Benchmark for C21H14O2Se (P1)

Volume. Calculations give 10.22 Å³/atom with r2SCAN+rVV10. Experiment gives 10.96 Å³/atom (293 K, diffraction).